According to r2SCAN+rVV10, trigonal Ag2Te [P-3m1, No. 164] has an E_form of -0.1 eV/atom. In experiments on Ag2Te (P21/c), the formation enthalpy is -37.3 kJ/mol.
At the r2SCAN+rVV10 level, orthorhombic La4SbNSe2 [Cmcm, No. 63] shows an E_form of -1.9 eV/atom.
At the r²SCAN level, tetragonal Y2AgIn [P4/mmm, No. 123] shows an E_form of -0.5 eV/atom.
According to r2SCAN+rVV10, tetragonal LaBi2Cu2O4Te2 [I4/mmm, No. 139] has an E_form of -1.5 eV/atom.
According to r²SCAN, monoclinic Zr4Nb2In3C3 [C2/c, No. 15] has an E_form of -0.7 eV/atom.
According to r²SCAN, tetragonal Cu3MnS4 [I-42m, No. 121] has an E_form of -0.5 eV/atom.
According to r²SCAN, cubic K4Ca(CN2)3 [Im-3m, No. 229] has an E_form of -0.7 eV/atom.
According to r²SCAN, monoclinic Sc4RuSb [P2_1/m, No. 11] has an E_form of -0.6 eV/atom.
According to r²SCAN, tilasite (CaMg(AsO4)F) has an E_form of -2.7 eV/atom.
At the r²SCAN level, Ba2BN2Cl [I4132] shows an E_form of -1.7 eV/atom.
At the r2SCAN+rVV10 level, Tl2TcBrCl6 [P1] shows an E_form of -1.0 eV/atom.
According to r²SCAN, tetragonal ZrPtAu [I4mm, No. 107] has an E_form of -1.0 eV/atom.
According to r²SCAN, orthorhombic Mg2ZrIr2 [Cmmm, No. 65] has an E_form of -0.6 eV/atom.
According to r²SCAN, NaBa4Pu3O12 [C2/m] has an E_form of -3.1 eV/atom.
At the r²SCAN level, B1 LiH shows an E_form of -0.5 eV/atom. In the lab, it shows a formation enthalpy of -21.666 kcal/mol (298 K, reaction calorimetry with water).
At the r²SCAN level, hexagonal Ti5Sn3O [P6_3/mcm, No. 193] shows an E_form of -0.9 eV/atom.
At the r²SCAN level, CuGaRhO4 [P4122] shows an E_form of -1.3 eV/atom.
According to r2SCAN+rVV10, Cs2NaPuBr6 [Fm-3m] has an E_form of -2.0 eV/atom.
According to r2SCAN+rVV10, tetragonal CuZn2SnSe4 [I-42m, No. 121] has an E_form of -0.5 eV/atom.
At the r²SCAN level, La3AuGa2 [P4/mmm] shows an E_form of -0.7 eV/atom.
At the r²SCAN level, tetragonal Y6Sc2Mg [P4_2/mnm, No. 136] shows an E_form of 0.0 eV/atom.
According to r2SCAN+rVV10, Ru(HF2)F4 [P-1] has an E_form of -1.9 eV/atom.
According to r²SCAN, cubic Ba6Sr2RhPd [Fm-3m, No. 225] has an E_form of -0.2 eV/atom.
According to r²SCAN, orthorhombic Cs2MgH4 [Pnma, No. 62] has an E_form of -0.3 eV/atom.